First-principles data

Formula  Space group  System  Theory  V/N [Å3/atom]  lab value
fluorite-type CoSi2  Fm-3m  -  GFN1-xTB (tight binding)  13.7  volume 12.87 Å³/atom (diffraction)
Al2TaZr3C2  P3m1  -  DFT-r2SCAN  16.5  -
VTiHfN3  P3m1  at 8 GPa  DFT-PBEsol  9.5  -
GaB5N3P3  Amm2  -  rVV10  15.4  -
In3Au3Hf2  Amm2  -  SevenNet-l3i5 (machine-learned potential)  20.2  -
GdS  Fm-3m  -1.5% biaxial strain in the (11-20) plane  DFT-PBEsol  20.6  -
W2SeTe3  P3m1  -  rev-vdW-DF2  24.2  -
wurtzite GaN  -  +1.5% biaxial strain in the (0001) plane  GFN1-xTB (tight binding)  13.3  unstrained GaN (P63mc): volume 11.52 Å³/atom (diffraction)
4H-SiC  P63mc  -3.6% biaxial strain in the (0001) plane  DFT-PBEsol  9.7  unstrained SiC (R3m): volume 10.36 Å³/atom (diffraction)
TiO2  P3221  -  DFT-PBE  20.2  TiO2 (P42/mnm): volume 10.41 Å³/atom (diffraction)
ordered Cd0.5Hg0.5I2  P-4m2  -  MACE-MPA-0+D3(BJ) (machine-learned potential)  40.1  -
Si  Pm-3m  -  DFT-PBE  16.3  Si (Fd-3m): volume 20.02 Å³/atom (300 K, diffraction)